DFT results

Crystal & Symmetry & Case & Functional & Volume [Å³ per atom] & experimental value \\
\hline
ZrV2C2 & R-3m & - & r²SCAN+SOC & 12 & - \\
monoclinic Y4BNS2 & P2/m, #10 & - & PET-OMat-S (machine-learned potential) & 19 & - \\
orthorhombic Au2SbTe & Amm2, #38 & - & MACE-MPA-0 (machine-learned potential) & 25 & - \\
cubic Ta3S & Pm-3n, #223 & - & HSE06 & 16 & - \\
orthorhombic Sr2Mg2PdPtSi4 & C222, #21 & +2.25% equibiaxial strain in (100) & HSE06 & 20 & - \\
rhombohedral Pb3Ge11 & R3m, #160 & - & PBEsol & 26 & - \\
monoclinic antimony sulfobromide (SbSBr) & C2/m, #12 & 4 GPa & MACE-MPA-0+D3(BJ) (machine-learned potential) & 24 & SbSBr (Pnma) at ambient pressure: volume = 26.18 Å³/atom (diffraction) \\
orthorhombic NbWMo4 & Cmmm, #65 & - & BEEF-vdW & 16 & - \\
rhombohedral Ga3BP4 & R3m, #160 & uniaxially strained by -1% along [0001] & BEEF-vdW & 19 & - \\
tetragonal AlPN2 & P-4m2, #115 & - & TPSS & 11 & - \\
monoclinic K2TiCl2I4 & C2/m, #12 & - & PET-OMat-S+D3(BJ) (machine-learned potential) & 34 & - \\
trigonal Ba2CdF6 & P-3m1, #164 & - & mBEEF & 17 & - \\
orthorhombic Al2NP & Pmc21, #26 & uniaxially strained by -3% along [010] & PBEsol & 15 & - \\
Tl4IrO4 & C2/m & - & r2SCAN & 21 & - \\
BeCdHg3Te5 & P1 & - & r2SCAN & 32 & - \\
rhombohedral LuRhH6 & R-3m, #166 & - & PBEsol & 8 & - \\